## AlB2PAs2 (Imm2), +1.2% uniaxial strain along [010]
r2SCAN results
volume: 15.9 Å³/atom

## Ti<sub>2</sub>WSi<sub>6</sub> (C222, No. 21)
N12-SX results
theoretical energy gap: 0.00 eV

## Be3ZnSe4 (P-43m)
AM05 results
volume: 18.4 Å³/atom

## CuAlTe<sub>2</sub> (I-42d, No. 122), -2.4% biaxial (001) strain at constant perpendicular cell length
r2SCAN results
min. optical phonon freq. at Γ (imag. as negative): 57.61 cm^-1

## TiAgAu (I4mm, No. 107)
HSE06 results
enthalpy of formation: -0.22 eV per atom

## Al<sub>3</sub>PAs<sub>2</sub> (Imm2, No. 44), P = 4 GPa
r2SCAN results
remark: without LO-TO splitting
ω<sub>max</sub>(Γ): 449 cm^-1

## La<sub>2</sub>NiZn (Amm2, No. 38), ε<sub>biax</sub> = -1.5% in the (001) plane
AM05 results
DOS near E<sub>F</sub> (about ±0.2 eV): 1.109 states/eV per atom
mean Fermi velocity ⟨v<sub>F</sub>⟩: 2.447 10⁵ m/s
energy difference ΔE with respect to the unstrained lattice: 2.087 meV atom⁻¹
mean biaxial stress (tension positive): -0.862 GPa

## In<sub>3</sub>Al<sub>2</sub>P<sub>2</sub>Sb<sub>3</sub> (R3m, No. 160)
SevenNet-0+D3(BJ) (machine-learned potential) results
bulk modulus K: 52 GPa

## defect chalcopyrite CdIn2Te4 (I-4), at 2 GPa
r2SCAN results
remark: without LO-TO splitting
ω<sub>max</sub>(Γ): 185 cm^-1
lab value: CdIn2Te4 (I-42m) at ambient pressure: highest zone-centre phonon = 169 cm⁻¹ (infrared reflectivity)

## Zr<sub>3</sub>TiP<sub>2</sub>S<sub>4</sub> (Pm, No. 6)
r²SCAN+rVV10 results
theoretical energy gap: 0.00 eV

## KRh<sub>2</sub>P<sub>2</sub> (I4/mmm, No. 139)
HSE06 results
DOS near E<sub>F</sub> (about ±0.2 eV): 0.225 states/eV per atom

## FrScSe2 (P63/mmc)
r²SCAN+D3(BJ) results
min. optical phonon freq. at Γ (imag. as negative): 36.62 cm^-1
average high-frequency dielectric constant: 6.135
direction-averaged n(0): 2.477
birefringence Δn (n<sub>e</sub> − n<sub>o</sub>): -0.202

## zinc-blende ScN (F-43m)
DD-r²SCANH results
theoretical energy gap: 4.01 eV
lab value: ScN (Fm-3m): band gap = 0.9 eV

## LaTeF (R-3m, No. 166)
PBEsol results
enthalpy of formation: -2.61 eV per atom

## ScAgS<sub>2</sub> (R-3m, No. 166)
PET-OMAD-S (machine-learned potential) results
min. optical phonon freq. at Γ (imag. as negative): 52.49 cm^-1

## K4AuCl3 (Pm-3m)
N12-SX results
volume: 33.3 Å³/atom

## CsRhTe<sub>2</sub> (R-3m, No. 166)
LAK results
volume: 32.9 Å³/atom

## Hg<sub>2</sub>STe (P3m1, No. 156), constrained to the Cd<sub>2</sub>STe lattice
PBEsol results
theoretical energy gap: 0.00 eV

## BaCa2I6 (R-3m)
rev-vdW-DF2 results
theoretical minimum direct band gap: 3.529 eV

## Na<sub>2</sub>CdCl<sub>2</sub>Br<sub>2</sub> (I4/mmm, No. 139)
PBEsol results
remark: without LO-TO splitting
ω<sub>max</sub>(Γ): 267 cm^-1

## Ba<sub>2</sub>Rh (P6<sub>3</sub>mc, No. 186)
HSE12 results
bulk modulus K: 11 GPa

## Zn<sub>3</sub>MoO<sub>6</sub> (R3, No. 146), +2% biaxial (0001) strain at constant perpendicular cell length
PBEsol results
min. optical phonon freq. at Γ (imag. as negative): 55.00 cm^-1
average high-frequency dielectric constant: 5.754
direction-averaged n(0): 2.399
birefringence Δn (n<sub>e</sub> − n<sub>o</sub>): -0.190

## SrCa2As2 (P-3m1)
r2SCAN results
hole effective mass m<sub>h</sub>* harmonically averaged over directions: 0.608 m_e
VRH shear modulus G: 23.16 GPa
VRH Young's modulus: 58.28 GPa
C<sub>11</sub>: 74.16 GPa
C<sub>12</sub>: 32.31 GPa

## ScInGa<sub>2</sub>N<sub>4</sub> (C2/m, No. 12), constrained to the ScInAl<sub>2</sub>N<sub>4</sub> lattice
vdW-DF-cx results
theoretical energy gap: 1.70 eV

## In<sub>2</sub>Al<sub>5</sub>Sb<sub>7</sub> (R3m, No. 160)
r²SCAN+D4 results
enthalpy of formation: -0.22 eV per atom

## Pt10CuNi (Imm2)
PBEsol results
magnetic moment: 0.17 Bohr magnetons per atom

## TaTi<sub>2</sub>W<sub>3</sub>C<sub>3</sub> (P3m1, No. 156)
rSCAN results
enthalpy of formation: -0.48 eV per atom

## KTlSn2Br6 (R3)
vdW-DF-cx results
remark: doubtful: it relaxed to a cell whose proportions differ from the given one's by over 8%
hole effective mass m<sub>h</sub>* harmonically averaged over directions: 0.390 m_e
VRH shear modulus G: 2.71 GPa
VRH Young's modulus: 7.74 GPa
highest phonon frequency at q = 0 for the cell used in the calculation: 154.6 cm^-1
formation energy referenced to the R3c phases of TlSnBr<sub>3</sub> and KSnBr<sub>3</sub>: 0.368 meV atom⁻¹
Hill-averaged Poisson ratio: 0.426

## GeSn (Pmma)
PET-OMAD-S (machine-learned potential) results
remark: without LO-TO splitting
ω<sub>max</sub>(Γ): 233 cm^-1

## NaBaP (P4/nmm)
vdW-DF3-opt2 results
average electron effective mass: 0.29 m_e

## Ti<sub>3</sub>Al (Fmmm, No. 69)
HSE06 results
volume: 16.6 Å³/atom
lab value: Ti3Al (P63/mmc): volume = 16.72 Å³/atom (300 K, diffraction)

## ScHf<sub>3</sub>N<sub>4</sub> (Pm-3m, No. 221)
HSE06 results
volume: 11.4 Å³/atom